We ran GGA-PBEsol on A15 V3Ga [Pm-3n] (at 8 GPa) and found that its DOS(EF) is 2.022 states/eV per atom.

We ran GGA-PBEsol on PtNi3SiGe3 [Pm] ((001)-plane biaxial strain: -0.8%) and found that its maximum distance from Ge to its first-shell neighbors is 2.784 angstrom and its lattice strain perpendicular to the (001) planes is 0.946 %.

When α-trisilicon tetranitride ((0001)-plane biaxial strain: +1%) is calculated with LAK, the calculated minimum direct band gap is 5.598 eV. Experiment gives unstrained Si3N4 (P31c) an optical gap of 5.6 eV (powder, diffuse reflectance edge).

When Ga4TeSe3 [P3m1] (+0.5% axial strain in the [0001] direction) is calculated with r2SCAN+D3(BJ), the hole conductivity effective mass (directional harmonic mean) is 0.227 mₑ.